PBEsol gives Fe$_5$Ga$_7$ (I4mm) (fixed Fe$_5$Sn$_7$ cell) a D(E) averaged from about 0.4 eV below to about 0.4 eV above E$_F$ of 0.691 states/eV per atom, a spin polarisation of the electronic states near the Fermi level of -34.28 % and a largest local spin magnetic moment μ$_{spin}$ of 2.253 μB.
r2SCAN gives TaWO$_5$ (C2/c) a D(E) averaged from about 0.4 eV below to about 0.4 eV above E$_F$ of 0.299 states/eV per atom.
PBEsol gives PdPt$_3$Ga$_8$ (Pm$\bar{3}$m) (remark: doubtful) a D(E) averaged from about 0.4 eV below to about 0.4 eV above E$_F$ of 0.368 states/eV per atom.
LDA gives MnAu$_5$ (Pmmn) a D(E) averaged from about 0.4 eV below to about 0.4 eV above E$_F$ of 0.390 states/eV per atom, a spin polarisation of the electronic states near the Fermi level of -31.22 % and a largest local spin magnetic moment μ$_{spin}$ of 3.814 μB.
r2SCAN gives FeAg12In3 (P4/mmm) a D(E) averaged from about 0.4 eV below to about 0.4 eV above E$_F$ of 0.388 states/eV per atom, a spin polarisation of the electronic states near the Fermi level of -25.01 % and a largest local spin magnetic moment μ$_{spin}$ of 3.213 μB.
revTPSS gives ordered Ge$_{1.25}$Si$_{1.75}$C (Pm) (external pressure of 10 GPa) a D(E) averaged from about 0.4 eV below to about 0.4 eV above E$_F$ of 0.108 states/eV per atom.
r2SCAN predicts that TaHf7N4 (P3m1) (-1.6% biaxial strain in the (0001) plane) has a D(E) averaged from about 0.4 eV below to about 0.4 eV above E$_F$ of 0.518 states/eV per atom, a strain energy per atom of 10.99 meV atom⁻¹ and a mean biaxial stress (tension positive) of -7.289 GPa.
r2SCAN predicts that TaNi2Al2Ge (I4/mmm) has a D(E) averaged from about 0.4 eV below to about 0.4 eV above E$_F$ of 0.297 states/eV per atom.
r2SCAN+D3(BJ) gives silver(II) hexafluoroantimonate (P$\bar{1}$) ((001) biaxial strain, ε$_∥$ = +1.6%, ε$_⊥$ = 0) (remark: doubtful: the average over energy may be far from the value at the Fermi level itself, and can even change the other way) a D(E) averaged from about 0.4 eV below to about 0.4 eV above E$_F$ of 0.205 states/eV per atom.
PBEsol+SOC gives NpSn$_3$ (P4/mmm) (+0.5% equibiaxial strain in (100)) a D(E) averaged from about 0.4 eV below to about 0.4 eV above E$_F$ of 1.458 states/eV per atom, a largest local spin magnetic moment μ$_{spin}$ of 3.223 μB and a maximum absolute local orbital moment of 2.913 μB. In experiments on unstrained NpSn3 (Pm-3m), the ordered moment is 0.28 μB (for Np).
rev-vdW-DF2 predicts that W$_3$NbS$_2$Se$_4$Te$_2$ (P3m1) has a D(E) averaged from about 0.4 eV below to about 0.4 eV above E$_F$ of 0.309 states/eV per atom.
PBEsol gives Pb$_3$Si$_{13}$ (R3m) a D(E) averaged from about 0.4 eV below to about 0.4 eV above E$_F$ of 0.173 states/eV per atom.
r2SCAN gives Re$_3$Pb (P4mm) (fixed Mn$_3$Pb cell) a D(E) averaged from about 0.4 eV below to about 0.4 eV above E$_F$ of 0.743 states/eV per atom.
PBEsol predicts that Zr$_8$Cu$_2$FeNi (P422) (shear strain of +5.4% between the [001] and [110] directions) has a D(E) averaged from about 0.4 eV below to about 0.4 eV above E$_F$ of 1.203 states/eV per atom, a strain energy per atom of 4.361 meV atom⁻¹ and a σ$_{shear}$ of 1.470 GPa.
TM predicts that Sn$_3$Ta$_2$SSe$_9$ (P3m1) has a D(E) averaged from about 0.4 eV below to about 0.4 eV above E$_F$ of 0.283 states/eV per atom.
r2SCAN gives NbNi$_2$ (P6$_3$/mmc) a D(E) averaged from about 0.4 eV below to about 0.4 eV above E$_F$ of 1.300 states/eV per atom.
TM gives PuTl$_3$ (Pm$\bar{3}$m) ((111) biaxial strain, ε$_∥$ = +4.5%, ε$_⊥$ = 0) a D(E) averaged from about 0.4 eV below to about 0.4 eV above E$_F$ of 1.942 states/eV per atom and a largest local spin magnetic moment μ$_{spin}$ of 5.534 μB.
BLYP predicts that Co2B (I4/mcm) has a D(E) averaged from about 0.4 eV below to about 0.4 eV above E$_F$ of 1.081 states/eV per atom, a spin polarisation of the electronic states near the Fermi level of -54.51 % and a largest local spin magnetic moment μ$_{spin}$ of 1.093 μB. Experiment gives it an ordered moment of 0.76 μB (tetragonal I4/mcm, for Co, magnetization).
WC gives HgFe (P4/mmm) (remark: not the ground state) a D(E) averaged from about 0.4 eV below to about 0.4 eV above E$_F$ of 1.515 states/eV per atom, a largest local spin magnetic moment μ$_{spin}$ of 2.539 μB, a spin-orbit-induced magnetic anisotropy energy (positive for an easy axis) of 0.086 meV atom⁻¹, a magnetocrystalline anisotropy energy density (positive for an easy axis) of 0.854 MJ/m³ and a local orbital moment on the most magnetic species of 0.104 μB.
LDA gives SbI5 (P-1) (at 6 GPa) a D(E) averaged from about 0.4 eV below to about 0.4 eV above E$_F$ of 0.691 states/eV per atom.
TM gives TaSn$_3$S$_7$Te (P3m1) a D(E) averaged from about 0.4 eV below to about 0.4 eV above E$_F$ of 0.336 states/eV per atom.
PBEsol predicts that Ti$_3$CoS$_6$ (R3) (R3 configuration, 45% heteroatomic pairs) has a D(E) averaged from about 0.4 eV below to about 0.4 eV above E$_F$ of 0.615 states/eV per atom, a spin polarisation of the electronic states near the Fermi level of 14.35 %, a largest local spin magnetic moment μ$_{spin}$ of 1.267 μB and an E − E(R$\bar{3}$ ordering) of 71.25 meV atom⁻¹.
rev-vdW-DF2 gives WSn3S6Se2 (Pm) a D(E) averaged from about 0.4 eV below to about 0.4 eV above E$_F$ of 0.208 states/eV per atom.
SOGGA11 gives BeHgGe$_2$As$_4$ (Fmm2) a D(E) averaged from about 0.4 eV below to about 0.4 eV above E$_F$ of 0.113 states/eV per atom.
r2SCAN predicts that SnAl$_2$GeP$_4$ (Amm2) (Amm2 configuration, 0% heteroatomic pairs) has a D(E) averaged from about 0.4 eV below to about 0.4 eV above E$_F$ of 0.146 states/eV per atom and an E − E(Fmm2 ordering) of 4.591 meV atom⁻¹.
rVV10 gives niobium(IV) telluride (P$\bar{6}$m2) (-3% strain along [1$\bar{1}$00], no Poisson relaxation) a D(E) averaged from about 0.4 eV below to about 0.4 eV above E$_F$ of 0.809 states/eV per atom, a strain energy per atom of 7.198 meV atom⁻¹ and a longitudinal stress in uniaxial tension (+) or compression (−) of -3.030 GPa.
r2SCAN gives LiScPdGe (P4222) a D(E) averaged from about 0.4 eV below to about 0.4 eV above E$_F$ of 0.456 states/eV per atom and an E − E(F$\bar{4}$3m ordering) of 332.5 meV atom⁻¹.
HSE03 gives FeAu$_2$In (Pmmm) (+3% strain along [100], no Poisson relaxation) a D(E) averaged from about 0.4 eV below to about 0.4 eV above E$_F$ of 0.340 states/eV per atom, a largest local spin magnetic moment μ$_{spin}$ of 3.374 μB, a strain energy per atom of 6.966 meV atom⁻¹ and a longitudinal stress in uniaxial tension (+) or compression (−) of 3.636 GPa.
MS-PBEl gives LaNiNb$_2$O$_7$I (P4/mmm) a D(E) averaged from about 0.4 eV below to about 0.4 eV above E$_F$ of 0.131 states/eV per atom.
BLYP gives ordered Mg$_{0.5}$Cd$_{0.5}$B$_2$ (Cm) a D(E) averaged from about 0.4 eV below to about 0.4 eV above E$_F$ of 0.213 states/eV per atom.
r2SCAN gives Co$_2$BiSbO$_8$ (Immm) a D(E) averaged from about 0.4 eV below to about 0.4 eV above E$_F$ of 0.260 states/eV per atom.
r2SCAN predicts that Hf4TiNbN6 (P3m1) has a D(E) averaged from about 0.4 eV below to about 0.4 eV above E$_F$ of 0.323 states/eV per atom.